Computed values

Compound; Space group; Case; measured; Theory; Remark; Result
AgCuAu2Sn2; Immm; (001) surface, 20.3 Å film; -; rev-vdW-DF2; -; work function 4.48 eV
VCr3; Cmcm; (001) slab, 6.0 Å thin film; -; DFT-r2SCAN; -; "mean distance to the nearest neighbour 2.412 Å; distance between the film's outermost nuclei 4.105 Å; shortest distance between two atoms 2.378 Å"
Rh3Cu7; C2/m; -; -; DFT-PBEsol; -; formation energy 0.07 eV/atom
α-TeO2; P41212; -; band gap 3.58 eV (powder, 295 K, diffuse reflectance); HSE03; -; theoretical band gap 3.92 eV
Li3SrNb4O12; Im-3; -; -; r2SCAN+D3(BJ)-ATM; -; density of states within about 0.4 eV of the Fermi level 0.147 states/eV per atom
CoTeI; C2/m; isolated sheet, number of layers: 3; -; HSEsol; -; electron affinity 4.14 eV
MnBiNbO5; P1; Cd incorporated on the Bi sublattice, 1 of 4 replaced; -; WC; doubtful: it includes the strain energy of another functional's geometry; substitution energy 0.17 eV
TiWCoPt; Pmmm; Pb substituting for Pt, 1 in 8; -; TM; doubtful: it includes the strain energy of another functional's geometry; substitution energy 2.55 eV